{"formula": "MgMoN2 (magnesium molybdenum nitride)", "sg": "R-3m", "expt.": "MgMoN2 (P63/mmc): volume = 9.68 Å³/atom (298 K, diffraction)", "xc": "r2SCAN", "volume per atom [Å³/atom]": 9.8}
{"formula": "CoInSn", "sg": "Pnma", "xc": "r2SCAN", "compression modulus [GPa]": 77}
{"formula": "SrLaFeO4 (strontium lanthanum iron oxide)", "sg": "I4mm", "expt.": "SrLaFeO4 (K2NiF4 type, I4/mmm): Néel temperature = 380 K", "xc": "HSE06 fit to orders, Monte Carlo", "remark": "classical, and 405 K with the quantum factor", "Néel temperature TN from a fit to HSE06 energies of magnetic orderings [K]": 290}
{"formula": "3R-FeAgO2", "xc": "r2SCAN+U", "compression modulus [GPa]": 149}
{"formula": "intermetallic La2FeGa10", "sg": "I4/mmm", "xc": "r2SCAN", "magnetization M [μB per atom]": 0.00}
{"formula": "CaNi5", "sg": "P6/mmm", "expt.": "density = 6.5 g/cm³", "xc": "PBEsol", "density ρ [g cm⁻³]": 7.02, "density of states at the Fermi energy [per eV per atom]": 1.18}
{"formula": "Sc2SCl2", "sg": "C2/m", "xc": "r2SCAN", "volume per atom [Å³/atom]": 21.5}
{"formula": "ordered Cd0.5Zn0.5Se", "sg": "P-4m2", "expt.": "Cd0.5Zn0.5Se (alloy, F-43m): band gap = 2.1 eV (experimental value quoted from Adachi's 2009 compilation)", "xc": "HSE06", "computed electronic band gap [eV]": 1.84}
{"formula": "beta-B2O3", "xc": "derived from r2SCAN and from AFQMC on cohesion (with the RPA's size correction)", "volumetric cohesive energy E_coh/V from auxiliary-field QMC [eV/Å³]": 0.893}
{"formula": "Co2AsO4Cl", "sg": "P21/m", "xc": "PBEsol", "magnetization M [μB per atom]": 0.00}
{"formula": "K2NHS2O6 (100) surface", "sg": "C2/c", "xc": "r2SCAN", "surface energy σ [J m⁻²]": 0.17}
{"formula": "fergusonite NbGdO4", "expt.": "Néel temperature = 1.67 K", "xc": "r2SCAN linear response, Monte Carlo", "Néel temperature from linear-response theory [K]": 2.0}